Compound; Space group; Case; Theory; Calculated VBM–CBM gap [eV]; lab value
Sn3Si5; C2/c; -3.6% axial strain along [100] at fixed cross-section; PBE0@PBE; 1.35; -
karrooite (MgTi2O5); Cmcm; +3% biaxial strain in the (001) plane, other dimensions held; RPBE; 2.63; unstrained MgTi2O5 (pseudobrookite, Cmcm): band gap = 3.4 eV
Ge3SO6; Cmcm; -; r2SCAN+rVV10; 3.19; -
In2PBr; P-6m2; with the lattice vectors of In2PCl; HSE06@PBE; 0.69; -
Ruddlesden–Popper Sr3Ti2O7; I4/mmm; -; HSE; 3.42; optical gap = 3.22 eV (taken as an indirect gap, at an unstated temperature, by photocurrent spectroscopy)
Ti2LaKO6; Amm2; +1% isotropic strain within the (001) plane; vdW-DF-C09; 1.82; -
B2NAs; P-4m2; under uniaxial strain of -0.5% in the [001] direction; WC; 0.00; -
cubic CsO4Cl; F-43m; +0.8% isotropic strain within the (001) plane; PBE0@PBE; 7.95; -